Computed values

Cs2 F6 Pd1 (space group No. 164), at 5 GPa by rMGGAC -> theoretical smallest direct gap 3.088 eV
Ir1 Rh2 S6 Te3 (space group No. 12) by GGA-PBEsol -> mean distance from Ir to its 6 nearest neighbours 2.354 Å
Ga1 Pd1 Sr1 Zn1 (space group No. 8) by LDA -> density of states within about 0.4 eV of the Fermi level 0.472 states/eV per atom
cubic perovskite calcium tin oxide by HSE -> volume 13.0 Å³ per atom; vs observed: volume = 10.97 Å³/atom (diffraction)
B3 In1 N4 (space group No. 6) by HSE -> transverse speed of sound in a polycrystal 4.984 km/s, elastic Debye temperature 806.6 K
CaAuSi3 (space group I4mm), on the lattice of CaCuSi3 by GGA-PBEsol -> resistivity from phonons at 300 K (in the basal plane) 13.84 μΩ cm, resistivity from phonons at 300 K (along c) 45.83 μΩ cm, electron-phonon coupling constant λ 0.494, electrons' mean free path at 300 K 9.020 nm
ordered Ba0.5Ca0.5ZnSn (space group No. 164) by BEEF-vdW -> density of states within about 0.2 eV of the Fermi level 0.185 states/eV per atom
Ga3Al5As8 (space group P3m1) by r²SCAN -> lowest optical phonon at the zone centre (negative if imaginary) 33.53 cm⁻¹, mean lattice thermal conductivity at 300 K 37.88 W/(m K), lattice thermal conductivity across the c axis at 300 K 44.28 W/(m K), lattice thermal conductivity along the c axis at 300 K 25.10 W/(m K), mean lattice thermal conductivity at 300 K with a single isotope of each element 38.40 W/(m K)
Cu1 Li1 S4 Sc2 (space group No. 121) by HSE -> lowest optical phonon at the zone centre (negative if imaginary) 81.28 cm⁻¹
Ba1 O3 Pd1 (space group No. 186) by HSE -> theoretical smallest direct gap 3.659 eV
Zr6AuGa (space group Pm-3) by r²SCAN -> density 8.142 g/cm³, mean distance to the nearest neighbour 2.816 Å, lattice constant a 5.496 Å, mean distance from the Au site to its 12 nearest neighbours 3.069 Å
Ca1 Cd1 O8 Sn3 (space group No. 8) by r²SCAN (remark: doubtful) -> hole mass (harmonic mean over directions) 3.649 m_e